r²SCAN run on Ca2MgS3 in Immm finished: lattice constant a = 3.899 Å, b-axis lattice constant = 5.594 Å, lattice constant c = 11.72 Å, ρ = 2.606 g cm⁻³, average nearest-neighbour interatomic distance = 2.715 Å, mean bond length at the S site for 6-fold coordination = 2.774 Å
PET-OMat-S (machine-learned potential) run on SrCdC2N4 in R-3m, periodic 1/1 multilayer finished: atomic volume = 15.6 Å³/atom
r²SCAN run on PdPtGe in P4/nmm finished: enthalpy of formation = -0.47 eV atom⁻¹
r²SCAN run on Cd2Zn2S3Se in Cmm2, +3.6% [010] uniaxial strain finished: E_strain = 5.856 meV/atom, uniaxial stress (+ tensile, − compressive) = 2.236 GPa
LC-ωPBE run on Sn6STe5 in P-3m1, at 1 GPa finished: calculated band gap = 3.61 eV
HSE06 run on Ta2Ni2Sn in Cmmm finished: calculated band gap = 0.00 eV
PET-MAD-S 1.6 (machine-learned potential) run on NbIrPb in F-43m finished: B0 = 163 GPa
r²SCAN run on Al2BP3 in P3m1, -1% biaxial strain in the (0001) plane finished: relative change in the (0001) interplanar spacing = 0.424 %
LAK run on t-zirconia finished: calculated lowest direct bandgap = 4.764 eV; vs expt.: ZrO2 (tetragonal, P42/nmc): smallest direct gap = 5.87 eV (film, nanostructure, 5 nm layers in Al2O3 nanolaminate, Al2O3 absorption subtracted, optical transmission and reflection)
r²SCAN run on Rb5AuI4 in I4/mmm finished: ρ = 3.817 g cm⁻³, average nearest-neighbour interatomic distance = 3.618 Å, lattice constant a = 5.188 Å, lattice constant c = 36.59 Å, mean bond length between the Rb site and its 6 nearest neighbours = 3.666 Å
r²SCAN run on MoTiSi3C5 in P3m1 finished: ρ = 4.194 g cm⁻³, average nearest-neighbour interatomic distance = 1.920 Å, lattice constant a = 3.134 Å, lattice constant c = 13.41 Å, mean bond length between the Mo site and its 4 nearest neighbours = 2.042 Å
GGA-PBEsol run on M-yttrium tantalate in C2/c, +1% [100] uniaxial strain (remark: without LO-TO splitting) finished: maximum zone-center phonon frequency (no LO-TO splitting) = 801 cm-1; vs expt.: unstrained YTaO4 (C2/c): highest zone-centre phonon = 825 cm⁻¹ (powder, Raman at room temperature)
HISS run on YScAs2O8 in I-4m2 finished: elastic modulus C44 = 78.45 GPa, Poisson's ratio (Hill) = 0.302, polycrystalline P-wave velocity = 7.307 km s⁻¹, S-wave velocity of the polycrystalline material = 3.892 km s⁻¹, Debye characteristic temperature from elastic data = 562.9 K
r²SCAN run on Li2TlI3 in P-4m2, at 2 GPa (remark: without LO-TO splitting) finished: maximum zone-center phonon frequency (no LO-TO splitting) = 392 cm-1
r²SCAN run on BaMgAu2Ga2 in P-3m1 finished: ρ(300 K) = 20.3 uOhm cm
HSE06 run on Al3BP3Sb in Amm2 finished: calculated lowest direct bandgap = 1.573 eV